With PET-OMat-S (machine-learned potential), we obtain for LaVMo2 (P2/m) (remark: without LO-TO splitting) a highest Γ-point phonon frequency of 237 cm⁻¹. With LDA, we obtain for trigonal InGaSb2 (P3m1) (remark: without LO-TO splitting) a highest Γ-point phonon frequency of 216 cm⁻¹. With CHGNet 0.3.0 (machine-learned potential), we obtain for 2H-SiC (P63mc) (remark: without LO-TO splitting) a highest Γ-point phonon frequency of 665 cm⁻¹. In experiments on SiC (3-layer polytype, F-43m), the highest zone-centre phonon is 795 cm⁻¹ (Raman). With r2SCAN, we obtain for cubic PtNiSi (F-43m) (remark: without LO-TO splitting) a highest Γ-point phonon frequency of 276 cm⁻¹. With LDA, we obtain for monoclinic SnCdSSe (Pm) (remark: without LO-TO splitting) a highest Γ-point phonon frequency of 216 cm⁻¹. With PBEsol, we obtain for orthorhombic NiAl2 (Immm) (biaxial ε_∥ = -2.4%, (001) plane) (remark: without LO-TO splitting) a highest Γ-point phonon frequency of 448 cm⁻¹. Calculations on tetragonal NaGa4 (I4/mmm) (uniaxially strained by -0.5% along [001]) with AM05 (remark: without LO-TO splitting) yield a highest Γ-point phonon frequency of 259 cm⁻¹. With PBEsol, we obtain for an atomically thin sheet of CuSnO2 (both in-plane lattice constants changed by +1.6%) (remark: without LO-TO splitting) a highest Γ-point phonon frequency of 527 cm⁻¹. Calculations on rhombohedral nickel(II) stannate (NiSnO3) (R3c) with SevenNet-l3i5 (machine-learned potential) (remark: without LO-TO splitting) yield a highest Γ-point phonon frequency of 651 cm⁻¹. With PBE+D3(BJ), we obtain for orthorhombic B2NP (Cmm2) (at 6 GPa) (remark: without LO-TO splitting) a highest Γ-point phonon frequency of 1263 cm⁻¹. With PBE, we obtain for an atomically thin sheet of AsSbSTe2 (remark: without LO-TO splitting) a highest Γ-point phonon frequency of 241 cm⁻¹. With PW91, we obtain for AlN (F-43m) (remark: without LO-TO splitting) a highest Γ-point phonon frequency of 638 cm⁻¹. Experiment gives AlN (F-43m) a highest zone-centre phonon of 646 cm⁻¹ (film, infrared spectroscopic ellipsometry). With GFN1-xTB (tight binding), we obtain for ZB gallium monoarsenide (uniaxially strained by +2% along [111]) (remark: without LO-TO splitting) a highest Γ-point phonon frequency of 212 cm⁻¹. Measurements on unstrained GaAs (F-43m) find a highest zone-centre phonon of 269 cm⁻¹ (far-infrared ellipsometry). Calculations on ZrSe2 (P-3m1) with r2SCAN+rVV10 (remark: without LO-TO splitting) yield a highest Γ-point phonon frequency of 252 cm⁻¹. With LDA, we obtain for cubic potassium germanium triiodide (remark: without LO-TO splitting) a highest Γ-point phonon frequency of 99 cm⁻¹. Calculations on rock-salt HfC (Fm-3m) with MACE-MPA-0 (machine-learned potential) (remark: without LO-TO splitting) yield a highest Γ-point phonon frequency of 387 cm⁻¹.